When 3R-AgAlO<sub>2</sub> is calculated with r2SCAN, the V/N is 11.0 Å³/atom. Experimentally, AgAlO2 (P63/mmc) has a volume of 11.09 Å³/atom (diffraction).

We ran r2SCAN on BeCdSn<sub>2</sub>As<sub>4</sub> (I-4) and found that its V/N is 25.1 Å³/atom.

We ran HSEsol on ordered Mg<sub>0.25</sub>Zn<sub>0.75</sub>Se (I-42m) (remark: without LO-TO splitting) and found that its top zone-centre optical mode is 299 cm^-1.

When Lu<sub>2</sub>O<sub>2</sub>S (P-3m1) is calculated with r2SCAN, the E<sub>form</sub> is -3.46 eV atom⁻¹.

When Ag<sub>2</sub>AlBSe<sub>4</sub> (I-4) (temperature: 300, mass of: B, mass: 114.8) is calculated with Boltzmann equation in r2SCAN+rVV10, with B's mass set to 114.8, the directionally averaged κ<sub>L</sub> at 300 K from the r2SCAN phonon BTE with one element's mass altered is 0.69 W/m-K, the largest eigenvalue of κ<sub>lat</sub> (r2SCAN, phonon BTE, T = 300 K, one element's mass altered) is 0.76 W/m-K, the minimum over directions of the lattice thermal conductivity κ<sub>l</sub> at 300 K from r2SCAN Boltzmann transport with mass substitution on one element is 0.53 W/m-K, the κ<sub>lat</sub> anisotropy ratio (max/min) at 300 K from the r2SCAN phonon BTE with mass substitution on a single element is 1.45, the orientationally averaged lattice thermal conductivity κ<sub>l</sub> at 300 K with monoisotopic elements and mass substitution on one species (Peierls–Boltzmann equation, r2SCAN) is 0.69 W/m-K and the r²SCAN BTE mode-averaged phonon linewidth normalized by frequency at 300 K with mass substitution on one element is 4.90 %.

When TiV<sub>2</sub>O<sub>7</sub> (Pa-3) is calculated with r2SCAN+U, the crystal density is 2.76 g/cm^3 and the ΔE vs. competing phases is -17 meV per atom.

We ran r2SCAN, from the Fermi surface on NbTe5 (Cmcm) and found that its average plasma frequency is 3.32 eV.

We ran PBEsol on GdRh<sub>4</sub>B<sub>4</sub> (P4<sub>2</sub>/nmc) and found that its average phonon-limited current spin polarization is 1 %, its maximum current spin polarization in any direction (electron–phonon scattering only) is 5 %, its magnitude of the average transport spin polarization (electron–phonon scattering only) is 1 % and its ρ<sub>el</sub>-ph (T = 300 K, lowest-resistivity direction) is 62.55 micro-ohm cm.

When AlAsO4 (I-4) is calculated with G₀W₀@r2SCAN (with r2SCAN's spin-orbit coupling added), the minimum vertical band gap from one-shot GW with spin-orbit coupling is 8.57 eV and the calculated G0W0+SOC direct–fundamental gap difference is 0.00 eV.

We ran r2SCAN+rVV10 on stannite CuZn<sub>2</sub>InSe<sub>4</sub> and found that its BTE-calculated LTC along the a axis at 300 K using r2SCAN is 8.66 W/m-K, its b-axis lattice thermal conductivity at 300 K from the Boltzmann transport equation with r2SCAN is 8.66 W/m-K, its c-axis lattice thermal conductivity at 300 K from the Boltzmann transport equation with r2SCAN is 8.64 W/m-K, its phonon MFP at 50% of cumulative κ<sub>L</sub> at 300 K from the Boltzmann transport equation with r2SCAN is 128.2 nm, its mean κ<sub>lat</sub> at 300 K with no phonon–isotope scattering (r2SCAN phonon BTE) is 8.77 W/m-K and its r2SCAN BTE 4ph share of heat-carrying phonon scattering at T = 300 K is 16.4 %.

When ScHfSi<sub>2</sub> (Amm2) is calculated with r2SCAN, from the optical spectrum, the free-carrier plasma energy is 3.58 eV.

We ran r2SCAN on SnHgCu2Te3S (Cm, monoclinic) and found that its frequency of the softest of the zone-centre optic and cell-doubling modes calculated with r2SCAN is 26 cm^-1.